Calculated properties

In2CaAsP (#186)
functional: DFT-PBE
cell volume per atom: 26 Å^3/atom

GeSc2SeTe3, sheet
functional: DFT-r2SCAN
remark: doubtful: it includes the strain energy of another functional's geometry
formation energy: -1.1 eV/atom

Ti2Mn6B5 (R-3m)
functional: DFT-PBE
formation energy: -0.2 eV/atom

NiCuAl2 (P4/mmm), +1% uniaxial strain along [001]
functional: DFT-PBEsol
average transverse strain: -0.408 %

Pt2Rh2LaSm (#44)
functional: PET-OMat-S (machine-learned potential)
cell volume per atom: 19 Å^3/atom

ordered Hf0.25Ti0.75Si2 (#38), -2% equibiaxial strain in (100)
functional: DFT-PBE
theoretical E_g: 0.0 eV

Ti2PbSrO6 (#107)
functional: DFT-PBE
formation energy: -2.7 eV/atom

ordered AlSe0.5S0.5, freestanding sheet
functional: DFT-PBEsol
remark: doubtful
IP: 6.1 eV

Hf2SSe3 (P3m1)
functional: rev-vdW-DF2
electron band mass: 0.48 m_e

fluorite-type CoSi2 (#225), -1% equibiaxial strain in (001)
functional: DFT (LDA)
theoretical density: 5.218 g/cc
mean nearest-neighbor separation: 2.283 Å
shortest bond length from Co to its first coordination sphere: 2.283 Å
maximum first-shell bond length around cobalt: 2.283 Å
ε_zz (z normal to the (001) plane): 1.228 %
expt.: unstrained CoSi2 (CaF2 type, Fm-3m): density = 4.92 g/cm³

rock-salt PbSe (Fm-3m), -0.8% biaxial strain in the (110) plane
functional: DFT-PBEsol
remark: doubtful: the gap is so narrow that the bands may be crossed or inverted
theoretical direct band gap: 0.130 eV
expt.: unstrained PbSe (rocksalt, Fm-3m): smallest direct gap = 0.29 eV (300 K, direct)

HgO (P63mc)
functional: DFT-r2SCAN
remark: doubtful: it relaxed to a cell whose proportions differ from the given one's by over 8%
cell volume per atom: 17 Å^3/atom
expt.: HgO (Imm2): volume = 16.13 Å³/atom (diffraction)

BiCu2Sb (#187)
functional: PBEsol+D3(BJ)
average DOS within approximately ±0.2 eV of the Fermi level: 0.422 states/eV per atom
average electron speed at the Fermi level: 7.807 10⁵ m/s

ordered Si0.5Ge0.5 (#166)
functional: DFT-PBE
remark: without LO-TO splitting
highest Γ-point phonon frequency: 469 1/cm
expt.: Si0.5Ge0.5 (diamond-type random alloy, Fd-3m): highest zone-centre phonon = 490 cm⁻¹ (film, 300 K, Raman scattering)

Ni (#225), +0.8% strain applied along the [001] axis
functional: SCAN
cell volume per atom: 10 Å^3/atom
expt.: unstrained Ni (Fm-3m): volume = 10.94 Å³/atom (293 K, diffraction)

rock-salt YS (#225)
functional: DFT-PBE
cell volume per atom: 21 Å^3/atom
expt.: volume = 20.65 Å³/atom (diffraction)